C15 TaV2 | r2SCAN+rVV10 | cohesive energy: 6.19 eV/atom
marcasite-type ruthenium diantimonide | vdW-DF2 | ΔEf: -0.05 eV/atom [expt.: formation enthalpy -0.1741 eV/atom (powder, high-temperature direct synthesis calorimetry)]